DFT results

According to PBE, TaMoN (tantalum molybdenum nitride) (P4/nmm) (-0.8% strain applied along the [100] axis) has a D(E) averaged from about 0.2 eV below to about 0.2 eV above EF of 0.258 states/eV per atom, a strain energy of 1.118 meV atom⁻¹ and a uniaxial tensile stress (negative in compression) of -3.624 GPa. According to PET-OMAD-S (machine-learned potential), GaAl2AsSb2 (P3m1) has a stiffness matrix element C44 of 25.56 GPa, a νH of 0.270, a theoretical Vickers hardness (Hv, empirical model) of 4.433 GPa, a longitudinal wave speed cL in a polycrystal of 4.515 km/s, a S-wave velocity of the polycrystalline material of 2.535 km/s and a Debye temperature (elastic) of 280.7 K. At the LAK level, In2AlN3 (indium aluminum nitride) (P6_3mc) shows a theoretical minimum direct band gap of 1.053 eV. According to PBE, Y11OsFe3 intermetallic (Fm-3m) has a mean atomic volume of 25 A^3/atom. At the SevenNet-0 (machine-learned potential) level, Au3Cd2 (P-3m1) shows a softest optical mode frequency at q = 0 (negative if unstable) of 37.82 cm⁻¹. According to PBE+D3(BJ), Hf2TiS6 (P-3m1) (+0.8% biaxial strain in the (0001) plane) (remark: doubtful: the gap is so narrow that the bands may be inverted) has an average electron effective mass of 0.93 mₑ. At the PBE+D3(BJ) level, VSnS4 (vanadium tin sulfide) (P3m1) shows a mean atomic volume of 20 A^3/atom. At the SCC-DFTB (tight binding) level, Si (Ia-3) (at 1.5 GPa) shows a mean atomic volume of 18 A^3/atom. As measured, Si (Ia-3) at ambient pressure has a volume of 18.26 Å³/atom (diffraction).